Simulation summary

AlCoMn2 (F-43m), +3% biaxial strain in the (110) plane
functional: N12
remark: doubtful
calculated electronic band gap: 0.0 eV

GaIrTiZn (F-43m)
functional: DFT-HSE06
calculated electronic band gap: 0.7 eV

As5Ga6InSb2 (Imm2), -2% biaxial strain in the (001) plane
functional: r2SCAN+SOC
remark: doubtful: the gap is so narrow that the bands may be crossed or inverted
calculated electronic band gap: 0.1 eV

Cd6S2Te3Se (Cm)
functional: DFT-HSE06
calculated electronic band gap: 1.0 eV

cadmium metavanadate (Amm2)
functional: DFT-PBEsol
calculated electronic band gap: 1.6 eV

Cl2O2Sr2Zn (C2/m)
functional: HLE16
calculated electronic band gap: 5.3 eV
measured: Cl2O2Sr2Zn (I4/mmm): band gap 3.66 eV (powder, 295 K, diffuse reflectance)

BiO12Sc6Y (R-3)
functional: HSEsol
calculated electronic band gap: 3.9 eV

As4GaIn5Sb2 (C222)
functional: DFT (LDA)
calculated electronic band gap: 0.0 eV